Computed values

Li₂SiTeO₆ in R3 by HSE06 => computed electronic band gap 5.56 eV
ordered Mg₀.₅Cd₀.₅Se in P4̄m2 by HSE06 => computed electronic band gap 2.48 eV
tungsten disulfide in P6₃/mmc, in the unit cell of WSe₂ by rev-vdW-DF2 => computed electronic band gap 0.64 eV; vs experiment: unstrained WS2 (2H, P63/mmc): band gap = 1.35 eV
Al₂NP in R3m, (0001) biaxial strain, ε_∥ = -4.5%, ε_⊥ = 0 by PBEsol => computed electronic band gap 0.00 eV